Simulation summary

According to mBJ, rhombohedral Al4InN5 in R-3m has a computed widest gap near the Fermi level of 4.106 eV and a computed gap between filled and empty levels of 4.106 eV. As measured, Al0.8In0.2N (alloy, P63mc) has a band gap of 4.44 eV (film, in the basal plane, 300 K, spectroscopic ellipsometry).

According to DFT (PBE), a neutral vacant S site in trigonal CInSSc in P3m1 (36-site supercell) has a computed widest gap near the Fermi level of 0.922 eV and a computed gap between filled and empty levels of 0.922 eV.

At the hybrid DFT (HSE06) level, cubic CsKO in F-43m shows a computed widest gap near the Fermi level of 3.238 eV and a computed gap between filled and empty levels of 3.238 eV.

At the hybrid DFT (HSE06) level, monoclinic Al2Ga3N6Sc in Cm shows a computed widest gap near the Fermi level of 4.044 eV and a computed gap between filled and empty levels of 4.044 eV.

According to DFT (PBE), a neutral Mo vacancy (next to 5 Se and 1 Te) in W2Mo2Se7Te in Pm (24-atom cell) has a computed widest gap near the Fermi level of 0.353 eV and a computed gap between filled and empty levels of 0.000 eV.

At the hybrid DFT (HSE06) level, a neutral C interstitial in CuAlCr4S8 in F-43m (28-atom cell) shows a computed widest gap near the Fermi level of 1.182 eV, a computed gap between filled and empty levels of 1.182 eV, a net spin moment of the cell of 22 μB and a largest spin moment on one atom of 3.123 μB.

According to DFT (PBE), a neutral Cr vacancy in ZnCr2O4 in Fd-3m (28-atom cell) (remark: not the ground state) has a computed widest gap near the Fermi level of 0.525 eV and a computed gap between filled and empty levels of 0.000 eV.

At the DFT (LDA) level, triclinic Al3As7Ga4 in P1 shows a computed widest gap near the Fermi level of 1.061 eV and a computed gap between filled and empty levels of 1.061 eV.

At the DFT (PBE) level, a neutral H interstitial in rhombohedral gallium(III) phosphide in R-3m (28-site supercell) shows a computed widest gap near the Fermi level of 0.955 eV and a computed gap between filled and empty levels of 0.000 eV. As measured, undoped GaP (phase not stated) has a band gap of 2.2 eV (indirect (apparently), absorption edge, optical absorption).

At the PBE0@PBE level, tetragonal GeN8Si5 in I-4 shows a computed widest gap near the Fermi level of 5.771 eV and a computed gap between filled and empty levels of 5.771 eV.

According to optB88-vdW, a Cd atom occupying a Sb lattice site (site 1 of 2) in rhombohedral GeSb2Se4 in R3m (on 1 of 8 sublattice sites) has a computed widest gap near the Fermi level of 0.314 eV and a computed gap between filled and empty levels of 0.000 eV.

At the DFT (PBEsol) level, tetragonal GaO6SbSr2 in P4/mbm shows a computed widest gap near the Fermi level of 0.821 eV and a computed gap between filled and empty levels of 0.821 eV. As measured, GaO6SbSr2 (B-site ordered tetragonal double perovskite, I4/m) has a band gap of 3.83 eV (powder, 300 K, diffuse reflectance).